{"formula": "PbFe2TiO6", "sg": "R3", "xc": "SevenNet-l3i5 (machine-learned potential)", "bulk modulus [GPa]": 133}
{"formula": "CdCu5", "sg": "P6/mmm, No. 191", "xc": "PET-OMAD-S (machine-learned potential)", "bulk modulus [GPa]": 121}
{"formula": "KH (potassium hydride)", "sg": "Fm-3m, No. 225", "xc": "MACE-MPA-0 (machine-learned potential)", "bulk modulus [GPa]": 21, "experimental value": "bulk modulus 15.6 GPa (powder, high-pressure X-ray diffraction)"}
{"formula": "MgZnSe2", "sg": "P3m1", "xc": "DFT (PBEsol)", "bulk modulus [GPa]": 55}
{"formula": "In2GaP3", "sg": "C222_1, No. 20", "xc": "MACE-MPA-0 (machine-learned potential)", "bulk modulus [GPa]": 72}
{"formula": "alpha-cesium lead chloride", "xc": "PET-OMAD-S+D3(BJ) (machine-learned potential)", "bulk modulus [GPa]": 26, "experimental value": "bulk modulus 20.5 GPa (cubic perovskite, 323 K, adiabatic, from single-crystal constants, pulse ultrasonic elastic constants)"}
{"formula": "NbTa3", "sg": "P4/mmm, No. 123", "xc": "SevenNet-0 (machine-learned potential)", "bulk modulus [GPa]": 192}
{"formula": "4H-cadmium iodide", "xc": "DFT-LDA", "bulk modulus [GPa]": 22, "experimental value": "CdI2 (CdI2 type, P-3m1): bulk modulus 18.04 GPa (298 K, isothermal, Hill average from single-crystal constants, Brillouin scattering)"}
{"formula": "Cs2AgAlBr6", "sg": "Fm-3m, No. 225", "xc": "PET-OMat-S (machine-learned potential)", "bulk modulus [GPa]": 22}
{"formula": "HfRuSi2", "sg": "Pmma, No. 51", "xc": "SevenNet-l3i5 (machine-learned potential)", "bulk modulus [GPa]": 147}
{"formula": "Hf2Si4C3Ge3", "sg": "P3m1, No. 156", "xc": "PET-OMAD-S (machine-learned potential)", "bulk modulus [GPa]": 109}
{"formula": "Co7Cu3", "sg": "Amm2", "xc": "PET-OMat-S (machine-learned potential)", "bulk modulus [GPa]": 175}
{"formula": "AsPSe3", "sg": "C2/m, No. 12", "xc": "PBE+D3(BJ)", "bulk modulus [GPa]": 34}
{"formula": "hcp Cu", "sg": "P63/mmc", "xc": "DFT (PBEsol)", "bulk modulus [GPa]": 165, "experimental value": "Cu (fcc, Fm-3m): bulk modulus 140 GPa"}
{"formula": "Au", "sg": "Fm-3m", "xc": "DFT (PBE)", "bulk modulus [GPa]": 130, "experimental value": "bulk modulus 180 GPa (fcc)"}
{"formula": "La2FeAlO6", "sg": "R-3", "xc": "PET-OMat-S (machine-learned potential)", "bulk modulus [GPa]": 75}
{"formula": "CsCl-type AuMg", "xc": "PET-OMat-S (machine-learned potential)", "bulk modulus [GPa]": 81}
{"formula": "CsCl-type LaHg", "sg": "Pm-3m", "xc": "DFT (PBE)", "bulk modulus [GPa]": 50}
{"formula": "Pt", "sg": "Fm-3m", "xc": "DFT (r2SCAN)", "bulk modulus [GPa]": 273, "experimental value": "bulk modulus 276 GPa (fcc, 298 K, annealed)"}
{"formula": "PdAu3", "sg": "Pm-3m", "case": "on the lattice of NiAu3", "xc": "PET-OMat-S (machine-learned potential)", "bulk modulus [GPa]": 204}
{"formula": "In3P2Sb", "sg": "P3m1, No. 156", "xc": "r2SCAN+D3(BJ)", "bulk modulus [GPa]": 56}
{"formula": "IrO2", "sg": "Pa-3", "xc": "SevenNet-0 (machine-learned potential)", "bulk modulus [GPa]": 277}
{"formula": "HgO", "sg": "P63mc", "xc": "MACE-MPA-0 (machine-learned potential)", "bulk modulus [GPa]": 82, "experimental value": "HgO (Pnma): bulk modulus 44 GPa"}
{"formula": "HfSi5N8", "sg": "I-4, No. 82", "xc": "PET-OMat-S (machine-learned potential)", "remark": "doubtful: the cell is unstable against strain in DFT", "bulk modulus [GPa]": 220}